With r2SCAN, we obtain for SnSi3O8 [Pmm2, #25] (uniaxial [001] strain of +2%) a hole mass (harmonic mean over directions) of 1.390 m_e.

Calculations on CoNiCu2 [P3m1, #156] (-1% biaxial strain parallel to (0001)) with LDA yield a magnetic moment of 0.54 μB per atom.

With PET-OMat-S (machine-learned potential), we obtain for InSb-I (+3% biaxial strain parallel to (001)) a lowest optical phonon at the zone centre (negative if imaginary) of 154.6 cm⁻¹.

With SevenNet-l3i5 (machine-learned potential), we obtain for Ga8P7As [R3, #146] a volume of 19.5 Å³ per atom.

Calculations on Pt3Zn3Sn2 [R3m, #160] with PET-OMAD-S (machine-learned potential) (remark: without LO-TO splitting) yield a highest zone-center phonon of 218 cm⁻¹.

With PBEsol, we obtain for B3 AlSb (+1.5% biaxial strain parallel to (001)) a volume of 29.6 Å³ per atom. As measured, unstrained AlSb (F-43m) has a volume of 28.86 Å³/atom (diffraction).

Calculations on MnSiN2 [Pna2_1, #33] with PBE yield a magnetic moment of 0.00 μB per atom.

With SevenNet-0 (machine-learned potential), we obtain for In2GaAlSb4 [Cm, #8] (remark: without LO-TO splitting) a highest zone-center phonon of 276 cm⁻¹.

Calculations on MoSi [Cmmm] with r2SCAN yield a density of states within about 0.2 eV of the Fermi level of 0.654 states/eV per atom and a mean Fermi velocity of 6.894 10⁵ m/s.

Calculations on Ti3Mo2Cu5 [P3m1, #156] (under 15 GPa) with r2SCAN yield a lattice constant a of 2.623 Å, a lattice constant c of 21.85 Å, a density of 8.332 g/cm³, a mean distance to the nearest neighbour of 2.554 Å, a shortest distance from Cu to its first shell of neighbours of 2.443 Å and a longest distance from Cu to its first shell of neighbours of 2.661 Å.

With LDA, we obtain for InGaNSb [P3m1, #156] (-2% biaxial strain parallel to (0001)) (remark: doubtful) a mean Fermi velocity of 4.610 10⁵ m/s and an energy relative to the unstrained cell of 7.833 meV/atom.

Calculations on Nb2C [P-3m1, #164] (-0.5% biaxial strain parallel to (0001)) with MACE-MPA-0 (machine-learned potential) yield an energy relative to the unstrained cell of 0.983 meV/atom and a mean in-plane stress, positive in tension of -2.263 GPa.

With TPSS, we obtain for KNiPS4 [P4_2/mnm, #136] (+3% biaxial strain parallel to (001)) a calculated band gap of 0.97 eV.

Calculations on CdPbH3F3 [Pmmm, #47] with SevenNet-l3i5 (machine-learned potential) yield a volume of 19.8 Å³ per atom.

With PBE, we obtain for Ca6N2SbAs [Fm-3m, #225] (+2.4% biaxial strain parallel to (110)) a volume of 23.3 Å³ per atom.

Calculations on Ti2TaNi3Ge3 [Amm2, #38] with PET-OMat-S (machine-learned potential) yield a shear modulus (Hill average) of 68.16 GPa, a Young's modulus (Hill average) of 179.4 GPa, a Poisson's ratio (Hill average) of 0.316, a longitudinal speed of sound in a polycrystal of 5.380 km/s, a transverse speed of sound in a polycrystal of 2.789 km/s and an elastic Debye temperature of 384.5 K.